Q: What does LDA give for a two-dimensional crystal of PtNiO₄ (C2/m) (number of layers: 1)?
A: The ionization potential is 7.66 eV.

Task: estimate the PBE+D3(BJ) result for a two-dimensional crystal of GeScSbSe₄ (R3m) (number of layers: 1) (remark: doubtful).
Answer: ionization potential 4.93 eV

Q: What does r2SCAN give for the zinc blende AlAs(110) surface (4.1-Å-thick slab)?
A: The ionization potential is 5.91 eV.
When AlAs (F-43m) is measured, the ionisation energy is 6 eV.

Q: What does PBE+D3 give for the (11-20) surface of Cd2SeTe (R3m) (6.7 Å film)?
A: The ionization potential is 5.39 eV.

Q: What does PBE give for the α-quartz SiO₂(0001) surface (P3₁21) (5.4-Å-thick slab)?
A: The ionization potential is 8.25 eV.
Experiment gives SiO2 (amorphous) an ionisation energy of 9.4 eV.

Task: estimate the HSE03 result for Co_Fe in a sheet of H₂FeO₂ (1 in every 7 substituted) (remark: doubtful: the result may owe much to the strain of another method's geometry).
Answer: ionization potential 2.36 eV

Q: What does rev-vdW-DF2 give for a (0001) film of LaCl3 (about 9 Å thick, with F for the outermost Cl)?
A: The ionization potential is 6.94 eV.

Q: What does PBE give for the (11-20) surface of wurtzite AlN (P63mc) (7.8 Å film)?
A: The ionization potential is 5.65 eV.
Measurements on AlN (P63mc) find an ionisation energy of 9.5 eV (air-exposed epitaxial film, unchanged after sputter and anneal, synchrotron ARUPS).

Q: What does PBEsol give for the (001) surface of rutile TiO2 (P42/mnm) (7.4 Å film)?
A: The ionization potential is 5.72 eV.
Measurements on it find an ionisation energy of 7.57 eV (single crystal, (001) face, UPS work function plus XPS valence-band edge).

Task: estimate the PBE result for the HfNiSi(110) surface (F-43m) (8.1-Å-thick slab).
Answer: ionization potential 4.00 eV

Task: estimate the HSE06@PBE result for a thin (11-20)-oriented layer of ordered In₀.₅Ga₀.₅Sb (thickness ~9 Å, As replacing the outermost Sb atoms).
Answer: ionization potential 5.14 eV

Task: estimate the PBE result for the Al₂B₂N₃P(010) surface (Cm) (5.4-Å-thick slab).
Answer: ionization potential 4.88 eV

Q: What does PBE give for the InGaAlN₃(010) surface (Cm) (4.9-Å-thick slab)?
A: The ionization potential is 5.18 eV.

Task: estimate the PBE result for the (001) surface of AlPO4 (P21) (9.0 Å film).
Answer: ionization potential 7.83 eV

Task: estimate the r2SCAN result for the Pb₃SSe₂(010) surface (Immm) (9.1-Å-thick slab).
Answer: ionization potential 4.62 eV

Q: What does r2SCAN give for a thin (001)-oriented layer of InCl (slab thickness of about 9 Å)?
A: The ionization potential is 5.24 eV.

Q: What does r2SCAN give for a sheet of epsilon-InSe (P-6m2) (3 layers)?
A: The ionization potential is 5.75 eV.

Q: What does PBEsol give for the rock salt ZnO(110) surface (Fm-3m) (6.0-Å-thick slab)?
A: The ionization potential is 5.26 eV.
Measurements on ZnO (P63mc) find an ionisation energy of 7.82 eV (photoemission threshold).

Q: What does HSE06 give for the (010) surface of Ge2Sc2SeTe4 (Cm) (5.8 Å film)?
A: The ionization potential is 5.50 eV.

Task: estimate the HSE06 result for a two-dimensional crystal of Zr₃SeS₅.
Answer: ionization potential 6.76 eV

Q: What does HSE03 give for a two-dimensional crystal of GaTe?
A: The ionization potential is 5.39 eV.

Task: estimate the PBEsol+D3(BJ) result for a two-dimensional crystal of 4H-GaSe (3L).
Answer: ionization potential 5.24 eV
As measured, GaSe (phase not stated) has an ionisation energy of 5.4 eV.

Q: What does r2SCAN+D3(BJ) give for a sheet of CuInTe2 (P-4m2) (3 layers)?
A: The ionization potential is 4.57 eV.

Task: estimate the HSE06@PBE result for the (001) surface of rock-salt NaF (Fm-3m) (9.4 Å film).
Answer: ionization potential 8.62 eV

Q: What does HSE06@PBE give for the MgHf₂O₅(001) surface (Cmcm) (5.2-Å-thick slab)?
A: The ionization potential is 6.69 eV.

Task: estimate the r2SCAN result for the In₆PN₅(10-10) surface (P31m) (5.5-Å-thick slab).
Answer: ionization potential 5.19 eV

Q: What does HSE06@PBE give for the (110) surface of chalcopyrite AgGaS2 (I-42d) (7.9 Å film)?
A: The ionization potential is 6.75 eV.

Task: estimate the PBEsol result for a neutral S vacancy (site 1 of 4) in a sheet of Mo3S4Te2 (27-atom cell) (remark: doubtful).
Answer: ionization potential 4.86 eV

Q: What does HSEsol give for the ordered AlAs₀.₅Sb₀.₅(11-20) surface (P3m1) (8.4-Å-thick slab)?
A: The ionization potential is 5.61 eV.

Q: What does PBEsol give for the (10-10) surface of NaSrP (P-62m) (6.7 Å film)?
A: The ionization potential is 2.84 eV.

Q: What does PBE give for the TiGeO₄(010) surface (Cmmm) (6.5-Å-thick slab)?
A: The ionization potential is 7.83 eV.

Task: estimate the PBEsol result for the Ge₃SSeTe(010) surface (Cm) (8.0-Å-thick slab).
Answer: ionization potential 4.99 eV